Pb2CdS3 (Immm), +3% biaxial strain in the (001) plane
functional: r2SCAN
V/N: 25.5 Å^3/atom

orthorhombic Al3As2Sb (Imm2), (010) in-plane biaxial strain of +4.5%
functional: PET-OMat-S (machine-learned potential)
V/N: 27.4 Å^3/atom

tetragonal SnLaC (P4/nmm)
functional: PBEsol
V/N: 23.0 Å^3/atom

monoclinic ordered AlTe0.25S0.75 (Cm)
functional: r2SCAN+D3(BJ)-ATM
V/N: 24.7 Å^3/atom

rhombohedral ZnMgSSe (R3m), (10-10) in-plane biaxial strain of -2.4%
functional: optB86b-vdW+U
V/N: 22.1 Å^3/atom

monoclinic AlGa3NAs3 (Pm)
functional: r2SCAN
V/N: 19.2 Å^3/atom

tetragonal SnMg2SiP4 (I-4)
functional: PBEsol
V/N: 22.7 Å^3/atom

tetragonal ordered Cd0.5Zn0.5Te (I-42d)
functional: r2SCAN
V/N: 31.7 Å^3/atom

trigonal PtZrVS6 (P3m1)
functional: r2SCAN+D3(BJ)
V/N: 19.6 Å^3/atom

tetragonal Sc2C (I41/amd)
functional: PBEsol
V/N: 16.8 Å^3/atom

hexagonal GaZnTi (P-6m2)
functional: MS2
V/N: 14.9 Å^3/atom

B19 TiPd (Pmma)
functional: HSE06
V/N: 15.4 Å^3/atom
expt.: TiPd (Pm-3m): volume = 16.08 Å³/atom (diffraction)